DFT results

Al4Si3O12 (I222)
functional: r2SCANh
formation energy: -3.13 eV atom⁻¹

CrB-type calcium monosilicide
functional: DFT (r2SCAN)
formation energy: -0.61 eV atom⁻¹
experiment: formation enthalpy -99.2 kJ/mol, or -0.514 eV per atom (give or take 0.023, at 298 K, from vapour pressures by Knudsen effusion)

LaB3O6 (lanthanum metaborate) (C2/c, no. 15)
functional: DFT (r2SCAN)
formation energy: -2.98 eV atom⁻¹

SnLa2O (I-42d, no. 122)
functional: DFT (r2SCAN)
formation energy: -1.89 eV atom⁻¹

TaNaN2 (P2/c, no. 13)
functional: DFT (r2SCAN)
formation energy: -1.12 eV atom⁻¹

LiThNH2 (P4/mmm)
functional: DFT (r2SCAN)
formation energy: -0.89 eV atom⁻¹

C15 ZrZn2 (Fd-3m)
functional: DFT (r2SCAN)
formation energy: -0.37 eV atom⁻¹
experiment: formation enthalpy -148 kJ/mol (298 K)

PtBaI (Pnma, no. 62)
functional: r2SCAN+rVV10
formation energy: -1.16 eV atom⁻¹

NiSc2Sb2 (P-4m2, no. 115)
functional: DFT (r2SCAN)
formation energy: -0.99 eV atom⁻¹

Ti2K2O3Se2 (C2/m, no. 12)
functional: hybrid DFT (HSE06)
formation energy: -2.23 eV atom⁻¹

TlPrF4 (Pnma)
functional: DFT (r2SCAN)
formation energy: -3.58 eV atom⁻¹

AgPd9Ir4Cr8Mg2 (Pm, no. 6)
functional: DFT (r2SCAN)
formation energy: -0.26 eV atom⁻¹

Hf6RbN7 (P3m1, no. 156)
functional: DFT (r2SCAN)
formation energy: -1.75 eV atom⁻¹

BiSe (bismuth monoselenide) (R-3m, no. 166)
functional: r2SCAN+D4
formation energy: -0.22 eV atom⁻¹
experiment: BiSe (P-3m1): formation enthalpy -44 kJ/mol (298.15 K, solution calorimetry)

Pt26Rh6C (Pm-3m, no. 221)
functional: DFT (r2SCAN)
formation energy: 0.00 eV atom⁻¹

AgNb2C (P-3m1, no. 164)
functional: DFT (r2SCAN)
formation energy: -0.33 eV atom⁻¹